* ordered AlP0.75As0.25 (P-4m2, tetragonal), -1% biaxial strain in the (001) plane: HSE volume 20.8 Å³ per atom
* CaMgZn2Cd (I-4m2): rVV10 volume 22.5 Å³ per atom
* Pb2PtCaO6 (Cmmm, orthorhombic), at 7.5 GPa: r²SCAN+SOC volume 13.4 Å³ per atom
* Zn2Mg3Se2Te3 (R3m, rhombohedral), +1% biaxial strain in the (10-10) plane: BLYP volume 32.1 Å³ per atom
* Cu2LiKBr4 (I222, orthorhombic): GGA-PBEsol volume 26.4 Å³ per atom
* Ga4InP2As3 (R3m, rhombohedral), +1.2% biaxial strain in the (0001) plane: r²SCAN+rVV10+SOC volume 23.0 Å³ per atom
* GaAl2P3 (P3m1), at 8 GPa: GFN1-xTB (tight binding) volume 19.8 Å³ per atom
* Be3As2 (P63/mmc, hexagonal): r²SCAN+D4 volume 15.2 Å³ per atom
* Al2Cu (P2/m, monoclinic): EAM (force field) volume 15.2 Å³ per atom [experiment: Al2Cu (I4/mcm): volume = 14.96 Å³/atom (diffraction)]
* AuCuBa2 (P63/mmc, hexagonal), -0.75% uniaxial strain along [1-100]: GGA-PBEsol volume 35.9 Å³ per atom
* MoTiTa2Si4 (Pmm2, orthorhombic): r²SCAN+SOC volume 15.3 Å³ per atom
* Sr4Ir2Pt2CN3 (Fmmm): r²SCAN volume 18.9 Å³ per atom